| crystal | symmetry | system | theory | remark | result | measured |
|---|---|---|---|---|---|---|
| YSc (112̄0) surface | P6̄m2, hexagonal | 10.3 Å thick layer | LDA | - | electronic DOS in a window of about ±0.2 eV centered on the Fermi energy 2.003 states/eV per atom | - |
| Bi2Te3-type In2Te3 | R-3m | sheet, 2 layers | PBE+D3(BJ) | - | electronic DOS in a window of about ±0.2 eV centered on the Fermi energy 0.357 states/eV per atom | - |
| Pt2GeSi | - | (010) film, about 12 Å thick (on the ordered crystal's own axes), with Pb for the outermost Ge | GGA-PBEsol | - | electronic DOS in a window of about ±0.2 eV centered on the Fermi energy 0.425 states/eV per atom | - |
| TiN | - | - | GGA-PBE | - | electronic DOS in a window of about ±0.2 eV centered on the Fermi energy 0.407 states/eV per atom; mean Fermi velocity ⟨vF⟩ 7.253 10⁵ m/s | - |
| Nb2CN | R-3m | (10-10) surface, 5.4 Å film | GGA-PBEsol | - | electronic DOS in a window of about ±0.2 eV centered on the Fermi energy 0.464 states/eV per atom | - |
| Ti₂SnN₃Br (110) surface | P4/mmm, tetragonal | 10.8 Å thick layer | GGA-PBEsol | - | electronic DOS in a window of about ±0.2 eV centered on the Fermi energy 0.407 states/eV per atom | - |
| Co₂PBr (112̄0) surface | P6̄m2, hexagonal | 4.9 Å thick layer | GGA-PBE | - | electronic DOS in a window of about ±0.2 eV centered on the Fermi energy 1.076 states/eV per atom | - |
| CaPd₂P₂ | I4/mmm, tetragonal | - | GGA-PBEsol | - | electronic DOS in a window of about ±0.2 eV centered on the Fermi energy 0.361 states/eV per atom | - |
| Ni₃S₂ | R32, rhombohedral | - | GGA-PBE | - | electronic DOS in a window of about ±0.2 eV centered on the Fermi energy 0.394 states/eV per atom | - |
| Au₂PbP₂ | Cmcm, orthorhombic | - | r²SCAN | - | electronic DOS in a window of about ±0.2 eV centered on the Fermi energy 0.317 states/eV per atom | - |
| ordered Mg₀.₇₅Cd₀.₂₅ | - | (0001) surface slab, approximately 10 Å thick, with Pb on the outermost Cd sites | optB86b-vdW | doubtful | electronic DOS in a window of about ±0.2 eV centered on the Fermi energy 0.412 states/eV per atom | - |
| orthorhombic NiGe | Pnma | (100) surface, 10.8 Å film | LDA | - | electronic DOS in a window of about ±0.2 eV centered on the Fermi energy 0.410 states/eV per atom | - |
| TiTaO₄ (100) surface | I4̄m2, tetragonal | 5.9 Å thick layer | GGA-PBE | - | electronic DOS in a window of about ±0.2 eV centered on the Fermi energy 0.408 states/eV per atom; spin polarisation in the vicinity of the Fermi level 34.11 %; largest atomic spin magnetic moment 0.134 μB | - |
| TiNbSi2 | Immm | - | GGA-PBE | - | electronic DOS in a window of about ±0.2 eV centered on the Fermi energy 0.482 states/eV per atom; mean Fermi velocity ⟨vF⟩ 5.372 10⁵ m/s | - |
| Fe₂CoNi | P4/mmm, tetragonal | - | AM05 | - | electronic DOS in a window of about ±0.2 eV centered on the Fermi energy 1.230 states/eV per atom; spin polarisation in the vicinity of the Fermi level -73.59 %; largest atomic spin magnetic moment 2.732 μB | - |
| Fe₃Sn | Fm3̄m, cubic | - | rev-vdW-DF2 | - | electronic DOS in a window of about ±0.2 eV centered on the Fermi energy 0.878 states/eV per atom; mean Fermi velocity ⟨vF⟩ 3.145 10⁵ m/s; spin polarisation in the vicinity of the Fermi level -31.27 %; largest atomic spin magnetic moment 2.533 μB | Fe3Sn (P63/mmc): ordered moment 2.2 μB (for Fe, saturation magnetisation) |
| Ta₂NbP₃ (010) surface | Amm2, orthorhombic | 9.9 Å thick layer | GGA-PBE | doubtful: the cells may differ in a second way, such as a distortion that only some of them made, so their differences needn't come from the stated change | electronic DOS in a window of about ±0.2 eV centered on the Fermi energy 0.507 states/eV per atom | - |
| δ-WN (112̄0) surface | P6̄m2, hexagonal | 11.5 Å thick layer | WC | - | electronic DOS in a window of about ±0.2 eV centered on the Fermi energy 0.508 states/eV per atom | - |
| β-LiPb | - | - | r²SCAN | - | electronic DOS in a window of about ±0.2 eV centered on the Fermi energy 0.332 states/eV per atom; mean Fermi velocity ⟨vF⟩ 14.67 10⁵ m/s | - |
| Ti₂NCl (101̄0) surface | P3̄m1, trigonal | 7.9 Å thick layer | GGA-PBEsol | - | electronic DOS in a window of about ±0.2 eV centered on the Fermi energy 0.579 states/eV per atom | - |
| TiVO₄ (010) surface | Cmmm, orthorhombic | 9.8 Å thick layer | GGA-PBEsol | - | electronic DOS in a window of about ±0.2 eV centered on the Fermi energy 0.347 states/eV per atom; spin polarisation in the vicinity of the Fermi level 99.11 %; largest atomic spin magnetic moment 1.330 μB | - |
| AuCuSn₂ (010) surface | Imm2, orthorhombic | 10.7 Å thick layer | r²SCAN | - | electronic DOS in a window of about ±0.2 eV centered on the Fermi energy 0.494 states/eV per atom | - |
| beta-Co (111) surface | - | 12.0 Å thick layer | GGA-PBEsol | - | electronic DOS in a window of about ±0.2 eV centered on the Fermi energy 0.946 states/eV per atom; spin polarisation in the vicinity of the Fermi level -67.76 %; largest atomic spin magnetic moment 1.699 μB | - |
| MoPt | - | (100) surface slab, approximately 9 Å in thickness, {0001}-oriented in the parent hexagonal frame, titanium in place of the outermost molybdenum | GGA-PBEsol | - | electronic DOS in a window of about ±0.2 eV centered on the Fermi energy 1.203 states/eV per atom | - |
| ZrTe₂ | P3̄m1, trigonal | - | optB88-vdW | - | electronic DOS in a window of about ±0.2 eV centered on the Fermi energy 0.330 states/eV per atom; mean Fermi velocity ⟨vF⟩ 5.259 10⁵ m/s | - |
| MoSiO₄ (100) surface | Cmmm, orthorhombic | 12.7 Å thick layer | GGA-PBEsol | - | electronic DOS in a window of about ±0.2 eV centered on the Fermi energy 0.179 states/eV per atom | - |
| FeCl₂ | R3̄m, rhombohedral | 2D sheet, 3 layers thick | GGA-PBE | - | electronic DOS in a window of about ±0.2 eV centered on the Fermi energy 0.753 states/eV per atom; spin polarisation in the vicinity of the Fermi level -100 %; largest atomic spin magnetic moment 3.534 μB | - |
| CuCoAl2 | P4/mmm | (110) surface, 4.0 Å film | LDA | - | electronic DOS in a window of about ±0.2 eV centered on the Fermi energy 0.848 states/eV per atom | - |
| Cu₂TlSe₂ (101) surface | I4/mmm, tetragonal | 7.3 Å thick layer | GGA-PBEsol | - | electronic DOS in a window of about ±0.2 eV centered on the Fermi energy 0.388 states/eV per atom | - |
| TiNbSi4 | Amm2 | (010) surface, 7.0 Å film | GGA-PBE | - | electronic DOS in a window of about ±0.2 eV centered on the Fermi energy 0.511 states/eV per atom | - |
| α-WB (110) surface | - | 4.4 Å thick layer | GGA-PBE | - | electronic DOS in a window of about ±0.2 eV centered on the Fermi energy 0.403 states/eV per atom | - |
| ordered Sn₀.₅Ge₀.₅Se₂ | P2/m, monoclinic | 2D sheet, 2 layers thick | PBE+D3(BJ) | doubtful | electronic DOS in a window of about ±0.2 eV centered on the Fermi energy 0.105 states/eV per atom | - |